Simulation summary

Task: estimate the HSE06 result for a neutral Se-on-Hg antisite (Se_Hg) (site 4 of 5) in triclinic CdHg5SeTe5 (space group P1, no. 1) (24-atom supercell).
Answer: calculated widest gap near the Fermi level 0.512 eV and calculated gap between filled and empty levels 0.512 eV

Q: What does MS1 give for the (100) tetragonal CaCo2Sn2 surface (space group I4/mmm, no. 139) (thickness t = 4.2 Å)?
A: The work function is 3.9 eV.

Q: What does PET-MAD-S 1.6 (machine-learned potential) give for an In atom occupying an Ir lattice site (In_Ir) in trigonal Hf3Ir2CuAl3 (space group P31m, no. 157) (site fraction 1/6)?
A: The substitution energy is 2.6 eV.

Q: What does r2SCAN give for tetragonal LaZr2NbO8 (space group I-4, no. 82)?
A: The lattice constant a is 5.292 Å and the lattice constant c is 10.72 Å.

Q: What does PBEsol give for the (101) tetragonal MgZr2Au3 surface (space group P4/mmm, no. 123) (thickness t = 11.9 Å)?
A: The surface energy is 1.7 J/m2.

Task: estimate the r2SCAN result for a Pr atom occupying a La lattice site (Pr_La) in rhombohedral La3BiO6 (space group R-3, no. 148) (site fraction 1/12).
Answer: net spin moment of the cell 2 μB and largest spin moment on one atom 1.900 μB

Task: estimate the r²SCANh result for rhombohedral In3WO3F3 (space group R3, no. 146).
Answer: calculated band gap 2.3 eV

Q: What does HSE06 give for the (11-20) rhombohedral ZnInAsTe surface (space group R3m, no. 160) (thickness t = 8.6 Å)?
A: The mean distance to the nearest neighbour is 2.536 Å, the distance between the film's outermost nuclei is 7.075 Å and the shortest distance between two atoms is 2.425 Å.

Q: What does PBEsol give for tetragonal LaIr2SnGe (space group P4/nmm, no. 129)?
A: The density of states within about 0.4 eV of the Fermi level is 0.587 states/eV per atom.

Task: estimate the LDA result for a (110) film of InMnI3 (about 8 Å thick (on the ordered crystal's own axes), with Br for the outermost I).
Answer: calculated band gap 1.4 eV

Task: estimate the MS-B86bl result for Sr substituting for Rb in Rb2PtH6 (space group Fm-3m) (1 in 16) (remark: doubtful: the moment doesn't fit the electron count, so bands are partly filled on this k-mesh).
Answer: net spin moment of the cell 0.777 μB and largest spin moment on one atom 0.024 μB

Q: What does PET-OMAD-S (machine-learned potential) give for the (001) orthorhombic Mg2Si surface (space group Pnma, no. 62) (thickness t = 16.0 Å)?
A: The surface energy is 0.9 J/m2.

Task: estimate the AM05 result for a Si atom occupying an Al lattice site (Si_Al) (next to 1 As and 3 P) in trigonal Ga2AlPAs2 (space group P3m1, no. 156) (site fraction 1/8).
Answer: calculated gap between filled and empty levels 0.000 eV

Task: estimate the rVV10 result for a Cl atom occupying a S lattice site (Cl_S) (site 6 of 6) in triclinic Mo3ReS6Te2 (space group P1, no. 1) (site fraction 1/12).
Answer: density of states within about 0.4 eV of the Fermi level 0.249 states/eV per atom

Task: estimate the r²SCAN+D3(BJ) result for triclinic Ge2SSe3 (space group P-1, no. 2).
Answer: density of states within about 0.4 eV of the Fermi level 0.322 states/eV per atom

Q: What does TM give for a Li atom occupying an Ag lattice site (Li_Ag) (site 1 of 2) in tetragonal Ag2GaSnSe4 (space group I-4, no. 82) (site fraction 1/10)?
A: The density of states within about 0.4 eV of the Fermi level is 0.279 states/eV per atom.

Q: What does r2SCAN give for the (010) rhombohedral HNiOCl surface (space group R3m, no. 160) (thickness t = 4.9 Å)?
A: The surface energy is 0.5 J/m2.

Task: estimate the PBEsol result for hexagonal Mg2FeGa3 (space group P63/mmc, no. 194).
Answer: bulk modulus 86 GPa

Task: estimate the HISS result for the (100) orthorhombic W2B3 surface (space group Imm2, no. 44) (thickness t = 12.1 Å).
Answer: calculated band gap 0.0 eV

Experimentally, CrB2 (P6/mmm) has an ordered moment of 0.5 μB (hexagonal C32 (AlB2-type), single crystal, for Cr, neutron scattering).
Task: estimate the LDA result for AlB2-type CrB2 (space group P6/mmm).
Answer: density of states within about 0.4 eV of the Fermi level 0.871 states/eV per atom and largest spin moment on one atom 0.000 μB

Q: What does HSE06 give for a Sc atom occupying a Ca lattice site (Sc_Ca) (8-fold site) in orthorhombic Ca3C3Cl2 (space group Cmcm, no. 63) (site fraction 1/12) (remark: doubtful)?
A: The calculated widest gap near the Fermi level is 0.976 eV.

Q: What does MS2 give for orthorhombic Al3P2Sb (space group Imm2, no. 44)?
A: The calculated widest gap near the Fermi level is 1.039 eV and the calculated gap between filled and empty levels is 1.039 eV.

Task: estimate the HSE06 result for Ge substituting for Al in Ag2ZnAlTe4 (space group I-4) (1 in 4).
Answer: substitution energy 0.6 eV

Q: What does r2SCAN give for As substituting for Ge in Ca3ZnAl3Ge2 (space group P31m) (1 in 6)?
A: The density of states within about 0.4 eV of the Fermi level is 0.306 states/eV per atom.